Computed values

With GGA-PBE, we obtain for the (100) SnTiSr₂O₆ surface in I4/m (11.3 Å thick film) a calculated smallest direct gap of 2.744 eV.
With rev-vdW-DF2, we obtain for a sheet of rhombohedral CrCl3 in R-3 (1 layer) an electron affinity of 5.0 eV.
With GGA-PBEsol, we obtain for the (0001) surface of α-Al2O3 in R-3c (8.7 Å film) an electron affinity of 1.9 eV. In the lab, Al2O3 (phase not stated) shows an electron affinity of 1.92 eV.
With GGA-PBEsol, we obtain for a substitutional lead impurity at the magnesium site (Pb_Mg) in Mg₂Au₃ in P-3m1 (Pb doping level: 16.7%) a density of states within about 0.4 eV of the Fermi level of 0.332 states/eV per atom.
With PW91, we obtain for β-silicon nitride a calculated widest gap near the Fermi level of 4.255 eV and a calculated gap between filled and empty levels of 4.255 eV. As measured, Si3N4 (Fd-3m) has a band gap of 5.05 eV.
With r²SCAN, we obtain for the (010) monoclinic calcium carbide-II surface (4.1 Å thick film) a mean distance to the nearest neighbour of 1.651 Å, a distance between the film's outermost nuclei of 2.996 Å and a shortest distance between two atoms of 1.251 Å.
Calculations on the (010) ordered NbAs₀.₅P₀.₅ surface in Imm2 (6.9 Å thick film) with GGA-PBEsol yield a density of states within about 0.2 eV of the Fermi level of 0.595 states/eV per atom.
Calculations on a nanosheet of ZnCd₂Cl₆ in C2/m (2-layer) with PBEsol+D3(BJ) yield an electron effective mass of 0.39 electron masses.
With SevenNet-0+D3(BJ) (machine-learned potential), we obtain for the neutral cesium vacancy (V_Cs) in NaCl-type cesium fluoride (32-atom supercell, F-rich conditions) a formation energy of -1.5 eV.
With GGA-PBEsol, we obtain for the (11-20) surface of ilmenite-type ZnTiO3 in R-3 (7.6 Å film) a surface energy of 1.1 J/m².
With GGA-PBEsol, we obtain for Ti₅HfN₆ in P2/m a density of states within about 0.4 eV of the Fermi level of 0.395 states/eV per atom.
With GGA-PBE, we obtain for the (100) LuLaS₃ surface in P2₁/m (13.7 Å thick film) an ionization energy of 5.6 eV.
Calculations on Cd₈TeS₃Se₄ in R3m with GGA-PBEsol yield an electron effective mass of 0.06 electron masses.
With r2SCAN+rVV10, we obtain for a neutral Al interstitial in Al10Sb5PAs4 in P1 (40-atom cell, from the pure elements) (remark: doubtful: it includes the strain energy of another functional's geometry) a formation energy of 2.9 eV.
With PET-OMat-S+D3(BJ) (machine-learned potential), we obtain for Sb₂SeSTe in P2/m a volume of 27 Å³ per atom.
Calculations on ordered Mg₀.₂Cd₀.₈Se in R3m with PET-OMat-S (machine-learned potential) yield a bulk modulus of 45 GPa.
Calculations on the (010) surface of SrCaH4 in Pmc21 (20.8 Å film) with GGA-PBEsol yield a distance between the film's outermost nuclei of 19.34 Å and a shortest distance between two atoms of 2.232 Å.
With GGA-PBE, we obtain for the (100) LiRbS surface in P4/nmm (8.7 Å thick film) an ionization energy of 3.4 eV.
Calculations on the (11-20) AlInSc₂N₄ surface in R-3m (7.9 Å thick film) with PBE0 yield a calculated smallest direct gap of 2.317 eV.
With r²SCAN, we obtain for L12-ordered Pt₃Ni a density of states within about 0.4 eV of the Fermi level of 1.210 states/eV per atom, a spin polarisation near the Fermi level of -42.69 % and a largest spin moment on one atom of 1.031 μB.
Calculations on Na2In3Pb3 in Pmmm with PET-OMat-S (machine-learned potential) yield a shear modulus (Hill average) of 11.20 GPa and a Young's modulus (Hill average) of 29.92 GPa.
With PET-OMAD-S (machine-learned potential), we obtain for the (110) ZnPd₂Ti surface in P4/mmm (9.1 Å thick film) a surface energy of 1.3 J/m².
Calculations on the (010) Al₃Cu₂ surface in C2/m (17.5 Å thick film) with r²SCAN yield a density of states within about 0.2 eV of the Fermi level of 0.318 states/eV per atom.
Calculations on AuTa₂Zr in Ama2 with EAM (force field) yield a volume of 20 Å³ per atom.